Calculated properties

1. half-Heusler MnPtSn (F-43m): PET-OMat-S (machine-learned potential) formation enthalpy -0.36 eV/atom
2. monoclinic ordered NaTa0.5Nb0.5O3 (C2): r2SCAN meta-GGA a-axis length 5.162 Å, cell parameter along the b axis 9.657 Å, c 5.515 Å, D_calc 5.136 g/cm^3, mean distance to the closest neighbouring atom 2.037 Å, β angle of the conventional unit cell 102.0 degrees
3. CuZr (Cmcm), +1% uniaxial strain along [001]: MEAM (force field) (remark: doubtful: it relaxed to a cell whose proportions differ from the given one's by over 8%) E(ε) − E(0) 0.424 meV atom⁻¹, tension-positive uniaxial stress 0.781 GPa
4. tetragonal ordered InP0.5As0.5 (P-4m2): r2SCAN meta-GGA mean atomic volume 27.1 A^3/atom
5. orthorhombic C3Ge2Si3 (Cmm2), (001) in-plane biaxial strain of +1.5%, no out-of-plane cell relaxation: HSE06 hybrid DFT calculated energy band gap 0.44 eV
6. orthorhombic Si8TaW3 (Immm): PET-OMat-S (machine-learned potential) (remark: without LO-TO splitting) highest phonon wavenumber at q = 0 (without LO–TO splitting) 411 cm-1
7. tetragonal Fe6NiPt (P4/mmm), biaxially strained by -1% in the (001) plane: optB88-vdW total magnetic moment per atom 2.09 μB/atom
8. tetragonal AgAuF4 (I4/mcm): SevenNet-l3i5 (machine-learned potential) mean atomic volume 15.8 A^3/atom [measured: volume = 15.12 Å³/atom (diffraction)]
9. trigonal ordered Mg0.25Cd0.5Zn0.25S (P3m1): DFT-LDA mh* (harmonic average over directions) 0.447 m_e
10. orthorhombic HLiS (Ama2), strained +6.75% in shear between [001] and [010]: HSE06 hybrid DFT calculated energy band gap 4.64 eV
11. monoclinic Co2FePt (P2/m), strained +2.25% in shear between [010] and [100]: DFT-LDA electronic DOS in a window of about ±0.2 eV centered on the Fermi energy 0.992 states/eV per atom, avg. Fermi velocity vF 2.890 10⁵ m/s, near-EF spin polarization -44.73 %, largest atomic spin magnetic moment 2.555 μB, E(ε) − E(0) 2.486 meV atom⁻¹, shear stress component 3.031 GPa
12. Hf3ZrCN3 (R3m), -1% uniaxial strain along [0001]: r2SCAN meta-GGA electronic DOS in a window of about ±0.2 eV centered on the Fermi energy 0.278 states/eV per atom
13. rhombohedral Al4NiPt3 (R3), biaxially strained by +1% in the (0001) plane: DFT (PBEsol) (remark: without LO-TO splitting) highest phonon wavenumber at q = 0 (without LO–TO splitting) 362 cm-1
14. monoclinic GaO7ScSi2 (C2): DFT-LDA calculated energy band gap 3.86 eV
15. MgZn5Sb4 (P-42m), at 1.5 GPa: SevenNet-0 (machine-learned potential) mean atomic volume 25.7 A^3/atom
16. orthorhombic MnSe4SrTi (Imma), biaxially strained by -3% in the (001) plane: DFT (PBEsol) mean atomic volume 24.2 A^3/atom